{"compound": "K2FeF5", "space_group": "Pnma", "method": "hybrid DFT (HSE06)", "optical dielectric constant": 2.15, "refr. index": 1.47, "birefringence": 0.013, "reflectivity below the band gap": 0.036, "electronic polarizability volume [Å³ per formula unit]": 7.90}
{"compound": "YCrTeO6", "space_group": "P-31c", "method": "hybrid DFT (HSE06)", "optical dielectric constant": 3.79, "refr. index": 1.95, "birefringence": 0.154, "reflectivity below the band gap": 0.103, "electronic polarizability volume [Å³ per formula unit]": 12.7}
{"compound": "Na2MnP2O7", "space_group": "P-1", "method": "hybrid DFT (HSE06)", "optical dielectric constant": 2.52, "refr. index": 1.59, "birefringence": 0.012, "reflectivity below the band gap": 0.052, "electronic polarizability volume [Å³ per formula unit]": 11.6}
{"compound": "CdGa4Sb4Se", "space_group": "R3m", "method": "r²SCAN and r²SCAN+rVV10", "optical dielectric constant": 13.2, "ε_ion": 1.88, "refr. index": 3.63, "birefringence": 0.148, "reflectivity below the band gap": 0.323, "electronic polarizability volume [Å³ per formula unit]": 54.5}
{"compound": "YNbIr2Sb2", "space_group": "Pmn21", "method": "DFT (r2SCAN)", "optical dielectric constant": 16.3, "ε_ion": 6.47, "refr. index": 4.04, "birefringence": 0.035, "reflectivity below the band gap": 0.364, "electronic polarizability volume [Å³ per formula unit]": 25.8}
{"compound": "Ba3SrSn4O12", "space_group": "Pmmm", "method": "DFT (r2SCAN)", "optical dielectric constant": 4.22, "ε_ion": 18.6, "refr. index": 2.05, "birefringence": 0.000, "reflectivity below the band gap": 0.119, "electronic polarizability volume [Å³ per formula unit]": 34.4}
{"compound": "FeZrF6", "space_group": "P-1", "method": "r²SCAN+U and HSE06", "optical dielectric constant": 2.14, "ε_ion": 4.20, "refr. index": 1.46, "birefringence": 0.016, "reflectivity below the band gap": 0.035, "electronic polarizability volume [Å³ per formula unit]": 8.14}
{"compound": "Ba2YCu5S6", "space_group": "C2/m", "method": "DFT (r2SCAN)", "optical dielectric constant": 7.25, "ε_ion": 7.90, "refr. index": 2.69, "birefringence": 0.150, "reflectivity below the band gap": 0.210, "electronic polarizability volume [Å³ per formula unit]": 45.5}
{"compound": "ZnS", "space_group": "P3m1", "method": "DFT (r2SCAN)", "optical dielectric constant": 5.43, "ε_ion": 3.09, "refr. index": 2.33, "birefringence": 0.002, "reflectivity below the band gap": 0.159, "electronic polarizability volume [Å³ per formula unit]": 5.57, "lab value": "ZnS (F-43m): electronic permittivity 5.13; ZnS (cubic, F-43m): refractive index 2.36 (polycrystal, at 600 nm, CVD, hot isostatically pressed, multispectral grade); ZnS (wurtzite, P63mc): size of the birefringence 0.004 (single crystal, at 1400 nm)"}
{"compound": "Fe2ScF9", "space_group": "P-3m1", "method": "r²SCAN+U and HSE06", "optical dielectric constant": 2.26, "ε_ion": 5.56, "refr. index": 1.50, "birefringence": 0.002, "reflectivity below the band gap": 0.040, "electronic polarizability volume [Å³ per formula unit]": 12.7}
{"compound": "ScGe2TaO8", "space_group": "I-4m2", "method": "hybrid DFT (HSE06)", "optical dielectric constant": 4.07, "refr. index": 2.02, "birefringence": 0.114, "reflectivity below the band gap": 0.114, "electronic polarizability volume [Å³ per formula unit]": 16.2}
{"compound": "Ni(HSeO3)2·4H2O", "space_group": "C2/c", "method": "hybrid DFT (HSE06)", "optical dielectric constant": 2.53, "refr. index": 1.59, "birefringence": 0.094, "reflectivity below the band gap": 0.052, "electronic polarizability volume [Å³ per formula unit]": 18.8}
{"compound": "monoclinic NaN3", "method": "DFT (r2SCAN)", "optical dielectric constant": 2.33, "ε_ion": 2.31, "refr. index": 1.53, "birefringence": 0.417, "reflectivity below the band gap": 0.044, "electronic polarizability volume [Å³ per formula unit]": 4.11, "lab value": "NaN3 (R-3m): electronic permittivity 2.2, refractive index 1.52 (along c), size of the birefringence 0.36 (at 589 nm)"}
{"compound": "RuSi2", "space_group": "Cmce", "method": "hybrid DFT (HSE06)", "optical dielectric constant": 16.3, "refr. index": 4.04, "birefringence": 0.138, "reflectivity below the band gap": 0.364, "electronic polarizability volume [Å³ per formula unit]": 8.34}
{"compound": "Ca3SeF3", "space_group": "R-3", "method": "hybrid DFT (HSE06)", "optical dielectric constant": 4.24, "refr. index": 2.06, "birefringence": 0.129, "reflectivity below the band gap": 0.120, "electronic polarizability volume [Å³ per formula unit]": 16.6}
{"compound": "AlCrMoO6", "space_group": "P42nm", "method": "r²SCAN+U and HSE06", "optical dielectric constant": 5.64, "ε_ion": 16.3, "refr. index": 2.37, "birefringence": 0.110, "reflectivity below the band gap": 0.166, "electronic polarizability volume [Å³ per formula unit]": 13.0}
{"compound": "HgAs2O6", "space_group": "P-31m", "method": "DFT (r2SCAN)", "optical dielectric constant": 4.35, "ε_ion": 8.34, "refr. index": 2.09, "birefringence": 0.055, "reflectivity below the band gap": 0.124, "electronic polarizability volume [Å³ per formula unit]": 13.0}
{"compound": "SrCuScSe2S", "space_group": "Cmcm", "method": "DFT (r2SCAN)", "optical dielectric constant": 7.57, "ε_ion": 10.4, "refr. index": 2.75, "birefringence": 0.243, "reflectivity below the band gap": 0.218, "electronic polarizability volume [Å³ per formula unit]": 21.2}
{"compound": "ZnNiSi2O6", "space_group": "C2/c", "method": "hybrid DFT (HSE06)", "optical dielectric constant": 3.04, "refr. index": 1.74, "birefringence": 0.043, "reflectivity below the band gap": 0.074, "electronic polarizability volume [Å³ per formula unit]": 10.4}
{"compound": "Mn2Sn3O8", "space_group": "C2/m", "method": "r²SCAN+U and HSE06", "optical dielectric constant": 3.63, "ε_ion": 6.16, "refr. index": 1.90, "birefringence": 0.120, "reflectivity below the band gap": 0.097, "electronic polarizability volume [Å³ per formula unit]": 18.8}
{"compound": "TiTaSbO6", "space_group": "P-1", "method": "hybrid DFT (HSE06)", "optical dielectric constant": 5.19, "refr. index": 2.28, "birefringence": 0.125, "reflectivity below the band gap": 0.152, "electronic polarizability volume [Å³ per formula unit]": 15.4}
{"compound": "CdUO4", "space_group": "R-3m", "method": "DFT (r2SCAN)", "optical dielectric constant": 6.38, "ε_ion": 15.2, "refr. index": 2.53, "birefringence": 0.207, "reflectivity below the band gap": 0.187, "electronic polarizability volume [Å³ per formula unit]": 11.6}
{"compound": "Rb3CeF6", "space_group": "Fm-3m", "method": "r²SCAN+U and PBEsol+U", "remark": "has imaginary modes", "optical dielectric constant": 2.05, "refr. index": 1.43, "birefringence": 0.000, "reflectivity below the band gap": 0.031, "electronic polarizability volume [Å³ per formula unit]": 14.6, "largest ω_LO among the polar modes [cm-1]": 441}
{"compound": "La2ZrN2Se2", "space_group": "I4/mmm", "method": "hybrid DFT (HSE06)", "optical dielectric constant": 8.23, "refr. index": 2.87, "birefringence": 0.036, "reflectivity below the band gap": 0.233, "electronic polarizability volume [Å³ per formula unit]": 24.1}
{"compound": "Ba3As2O6", "space_group": "P-1", "method": "hybrid DFT (HSE06)", "optical dielectric constant": 3.41, "refr. index": 1.85, "birefringence": 0.029, "reflectivity below the band gap": 0.089, "electronic polarizability volume [Å³ per formula unit]": 22.1}
{"compound": "MnSbO4", "space_group": "Cmmm", "method": "r²SCAN+U and HSE06", "optical dielectric constant": 4.38, "ε_ion": 6.26, "refr. index": 2.09, "birefringence": 0.362, "reflectivity below the band gap": 0.125, "electronic polarizability volume [Å³ per formula unit]": 8.64}
{"compound": "Bi2Ti2O7", "space_group": "C2/m", "method": "hybrid DFT (HSE06)", "optical dielectric constant": 4.73, "refr. index": 2.17, "birefringence": 0.087, "reflectivity below the band gap": 0.137, "electronic polarizability volume [Å³ per formula unit]": 21.2}
{"compound": "Ba2Sr2BiSbO", "space_group": "I4mm", "method": "r²SCAN and r²SCAN+rVV10", "optical dielectric constant": 8.04, "ε_ion": 14.5, "refr. index": 2.84, "birefringence": 0.221, "reflectivity below the band gap": 0.229, "electronic polarizability volume [Å³ per formula unit]": 38.9}
{"compound": "Gd2Hf2O7", "space_group": "Fd-3m", "method": "r²SCAN and HSE06", "optical dielectric constant": 4.06, "ε_ion": 30.9, "refr. index": 2.01, "birefringence": 0.000, "reflectivity below the band gap": 0.113, "electronic polarizability volume [Å³ per formula unit]": 17.6}
{"compound": "Rb2ZnCl4", "space_group": "Pnma", "method": "hybrid DFT (HSE06)", "optical dielectric constant": 2.51, "refr. index": 1.59, "birefringence": 0.022, "reflectivity below the band gap": 0.051, "electronic polarizability volume [Å³ per formula unit]": 16.4}
{"compound": "SrWO4", "space_group": "P4/nbm", "method": "hybrid DFT (HSE06)", "optical dielectric constant": 3.31, "refr. index": 1.82, "birefringence": 0.004, "reflectivity below the band gap": 0.085, "electronic polarizability volume [Å³ per formula unit]": 9.08, "lab value": "SrWO4 (I41/a): refractive index 1.8618 (at 589 nm, in the basal plane)"}
{"compound": "SeF", "space_group": "P1", "method": "r²SCAN and r²SCAN+rVV10", "optical dielectric constant": 4.55, "ε_ion": 1.34, "refr. index": 2.13, "birefringence": 0.745, "reflectivity below the band gap": 0.131, "electronic polarizability volume [Å³ per formula unit]": 5.25}